DFT results

PBE+D3 gives Ca2AlNbO6 (P21/c) a volume per atom of 11 Å^3/atom.
In experiments on UB2 (P6/mmm), the volume is 11.28 Å³/atom (diffraction). r2SCAN meta-GGA gives UB2 (P6/mmm) a volume per atom of 11 Å^3/atom.